Computed values

Experimentally, GeMnPd2 (Fm-3m) has a saturation moment per atom of 0.8 μB. When Heusler GeMnPd2 is calculated with r²SCAN, the largest atomic magnetic moment is 4.11 Bohr magnetons, the J_s is 0.85 T, the modulus of the electron spin polarization P(E_F) is 6 % and the lowest energy among non-FM spin configurations, referenced to FM is 32 meV per magnetic atom.
When GaOsSc2 in #225 is calculated with r²SCAN, the E_form is -0.6 eV/atom.
When AlBaBiMn3O7 in #159 is calculated with r²SCAN+U, the net magnetic moment μ is 0.0 μB/atom.
When CuIn3Na4S12Sc2Zr in #10 is calculated with r²SCAN+rVV10, the E_form is -1.4 eV/atom.
When Be2MgO4Zn in #7 is calculated with r²SCAN, the net magnetic moment μ is 0.0 μB/atom.
We ran r²SCAN on Hf3O4Zr9 in #155 and found that its E_form is -1.5 eV/atom.
When InNb8SSe6Ta8 in #8 is calculated with r²SCAN+rVV10, the volume is 18 Å3/atom.
When Ga3Al5N8 in I-43m (ion: Cu, by: interstitial, directions: 1) is calculated with a search for hops corrected in HSE06 (with a learned potential, which alone relaxed some or all structures), the HSE06 migration barrier of interstitial Cu along the lowest-energy path is 1.86 eV.
We ran r²SCAN on AsCs8LiS16Zn10 in #1 and found that its volume is 26 Å3/atom.
When the (10-1) surface of La2BC in C2/m is calculated with r²SCAN, the workfunction is 2.5 eV.
When GeSc4Se2 in #63 is calculated with r²SCAN, the bulk modulus B_0 is 83 GPa.
We ran r²SCAN on Al9Ba2 in #167 and found that its ρ is 3.33 g/cm3, its energy relative to competing phases is 83 meV per atom, its cohesive energy per atom is 3.48 eV/atom and its N(E_F) is 0.26 per eV per atom.
We ran HSE06 on MgSb2O4 in P42/mbc and found that its net magnetic moment μ is 0.0 μB/atom.
We ran derived from HSE06, and from the study of self-trapping (r²SCAN, with the carrier's self-interaction removed), with any spin-orbit correction on CsH3SSe in #62 and found that its computed bandgap with any SOC correction, minus the depth of the hole polaron level is 1.76 eV.
When a H interstitial defect (H_i) in As2TbY in #123 is calculated with r²SCAN+rVV10 (remark: in a cell of 8 atoms), the binding energy E_b of one inserted H atom is -1.06 eV and the partial atomic volume of a single added H atom is 1.1 Å³.
Measurements on TiO2 (Pnma) find a volume of 11.43 Å³/atom (diffraction). When ramsdellite TiO2 in Pnma is calculated with revTPSS, the volume is 12 Å3/atom.
We ran r²SCAN on Y7ThN8 in P4/mmm and found that its ρ is 6.67 g/cm3, its energy relative to competing phases is 3 meV per atom, its cohesive energy per atom is 6.51 eV/atom and its N(E_F) is 0.12 per eV per atom.
When MgO2Ti in #187 is calculated with r²SCAN, the E_form is -2.7 eV/atom.
When K2MgSe4Sn in #121 is calculated with r²SCAN+rVV10, the shear modulus is 17 GPa and the elastic modulus (E) is 41 GPa.
We ran r²SCAN on GeSi7Zr8 in #6 and found that its volume is 18 Å3/atom.
We ran HSE06 on In2S2Se in #8 and found that its computed E_g (direct) is 1.75 eV and its computed electronic band gap E_g with SOC included is 1.40 eV.
When Sn(CO3)2 in P21/c is calculated with r²SCAN, the shear modulus is 32 GPa and the elastic modulus (E) is 77 GPa.
We ran HSE06 on PS4Si2 in #82 and found that its net magnetic moment μ is 0.0 μB/atom.
We ran r²SCAN on Pa2ZrN3 in Immm and found that its net magnetic moment μ is 0.0 μB/atom.